Calculated properties

PtCrTi₂ in Fm-3m, at the lattice parameters of Ti₂MoPt by PET-OMat-S (machine-learned potential) => compression modulus 142 GPa
HP3-SiS₂ by PBE+D3(BJ) => calculated Eg (direct) 2.920 eV
Ni₃Fe₂Mn in C2/m by GGA-PBEsol => minimum first-shell distance around Ni 2.446 Å, maximum first-shell Ni–neighbour separation r_max 2.487 Å
Ga₆P₅As in P3m1, ε_biax = -1% in the (0001) plane by GGA-PBE => a 3.873 Å, lattice parameter c 19.41 Å, ρ_calc 4.269 g cm⁻³, mean nearest-neighbour (NN) spacing 2.382 Å, minimum first-shell distance around As 2.418 Å, maximum first-shell As–neighbour separation r_max 2.483 Å
ReMoS₄ in P-3m1, at 4 GPa by PBE+D3(BJ) => calculated bandgap energy 0.00 eV
PbMnO₄ in Cmmm by PET-OMat-S (machine-learned potential) => lowest Γ-point phonon frequency excluding acoustic modes (imaginary reported as negative) 24.46 1/cm
MoWO₆ in P4cc, (001) plane strained biaxially by +1%, remaining dimensions unchanged by GGA-PBEsol (remark: doubtful: the result may have an error that comes from the set-up or the analysis) => effective mass of electrons 0.24 m_0
AlInAs₂ in P3m1 by r²SCAN => a 4.151 Å, lattice parameter c 6.847 Å, ρ_calc 4.740 g cm⁻³, mean nearest-neighbour (NN) spacing 2.504 Å
Zr₃HfO₈ in I-42m by GGA-PBE (remark: doubtful: it includes the strain energy of another functional's geometry) => energy relative to the P-4m2 ordering -0.155 meV atom⁻¹
rutile NiF₂ in P4₂/mnm by GGA-PBEsol => G_VRH 41.45 GPa, polycrystalline Young's modulus (Hill) 112.1 GPa, max. atomic spin moment ms 1.560 μ_B, νH 0.352, vL (polycrystal) 6.074 km s⁻¹, transverse elastic wave velocity in the polycrystal 2.901 km s⁻¹; vs experiment: shear modulus = 45.9 GPa, ordered moment = 2 μB (tetragonal, for Ni, 23 K), Poisson's ratio = 0.331 (rutile, 300 K, Hill average from single-crystal elastic constants, ultrasonic pulse), longitudinal speed of sound = 6.147 km/s (rutile, 300 K, isotropic Hill average from single-crystal elastic constants, ultrasonic pulse), transverse speed of sound = 3.088 km/s (rutile, 300 K, isotropic Hill average from single-crystal elastic constants, ultrasonic pulse)
NbZr₄N₅ in I4/mmm by GGA-PBEsol => ΔHf -1.81 eV per atom
3R-MoS₂ in R3m, ε_biax = -3% in the (0001) plane by PBE+D3(BJ) => low-frequency dielectric constant 12.8; vs experiment: unstrained MoS2 (2H, P63/mmc): static permittivity = 15.4 (in the basal plane, infrared reflectivity)
TiHfPbCaO₆ in P-42c by GGA-PBE => atomic volume 12.8 Å3/atom
Ga₂SeS in P3m1, -1% uniaxial deformation along [11-20] by PBE+D3(BJ) => a 3.692 Å, lattice parameter c 31.34 Å, ρ_calc 4.526 g cm⁻³, mean nearest-neighbour (NN) spacing 2.413 Å, minimum first-shell distance around S 2.373 Å, maximum first-shell S–neighbour separation r_max 2.381 Å
niggliite (SnPt), +2% uniaxial deformation along [11-20] by r²SCAN => Fermi-level density of states 0.359 states/eV per atom, mean magnitude of the group velocity on the Fermi surface 10.10 10⁵ m/s
AlGa₂In₃P₆ in C2, at the lattice parameters of In₃Ga₂AlAs₆ by GGA-PBEsol => lowest Γ-point phonon frequency excluding acoustic modes (imaginary reported as negative) 77.13 1/cm
AlSc₂InN₄ in P-4m2, ε_biax = -0.75% in the (001) plane by LDA => atomic volume 13.2 Å3/atom
Ta₂LiKO₆ in R3, ε_biax = -0.75% in the (0001) plane by GGA-PBEsol => atomic volume 12.2 Å3/atom
Al₂GaP₃ in P3m1, at the lattice parameters of GaAl₂As₃ by GGA-PBE (remark: without LO-TO splitting) => maximum zone-center phonon frequency (no LO-TO splitting) 377 1/cm
AlGa₃PAs₃ in Cm by AM05 => atomic volume 22.5 Å3/atom
Ru₂CaGe₂ in I4/mmm by LDA => ΔHf -0.52 eV per atom
ScBi₂SbTe₆, ultrathin sheet by MS2 (remark: doubtful) => VBM depth below vacuum 5.53 eV
TaSi3Ge4 in Amm2 by GFN1-xTB (tight binding) => Debye characteristic temperature from elastic data 228.0 K
Ga₄TeSeS₂ in P3m1, ε_biax = +1.6% in the (0001) plane by LDA => strain energy 4.176 meV atom⁻¹, mean in-plane normal stress in the tension-positive convention 1.707 GPa
SnGe3Se3Te in Pm by PET-OMat-S (machine-learned potential) (remark: doubtful: it includes the strain energy of another functional's geometry) => ΔHf -0.21 eV per atom
GaAl3O6 in R3, -2% uniaxial strain along [11-20] by GGA-PBEsol => calculated bandgap energy 4.85 eV; vs experiment: GaAl3O6 (alloy, R-3c): band gap = 7.88 eV (film, XPS energy-loss onset)
CuAu₄ in R-3m, at the lattice parameters of Au₄Ag by GGA-PBE => density of states within about 0.2 eV of the Fermi energy 0.304 states/eV per atom
α-SnO in P4/nmm, ε_biax = -2.25% in the (001) plane by LDA (VWN) => density of states within about 0.2 eV of the Fermi energy 0.059 states/eV per atom
Ru₂LaNaO₆ in I-42m, (001) plane strained biaxially by +1.6%, remaining dimensions unchanged by GGA-PBE => net spin moment 0.39 μB/atom
SnAg in Pm-3m by GGA-PBEsol => density of states within about 0.2 eV of the Fermi energy 0.354 states/eV per atom, mean magnitude of the group velocity on the Fermi surface 12.19 10⁵ m/s
CdTeMoO6 in P-421m, -2.4% biaxial strain in the (001) plane by rev-vdW-DF2 => effective mass of electrons 1.46 m_0
Cd₄SSe₂Te in P3m1, P3m1-ordered, unlike-pair fraction 10% by GGA-PBEsol => ρ_calc 5.537 g cm⁻³, mean nearest-neighbour (NN) spacing 2.628 Å, a 4.330 Å, lattice parameter c 28.34 Å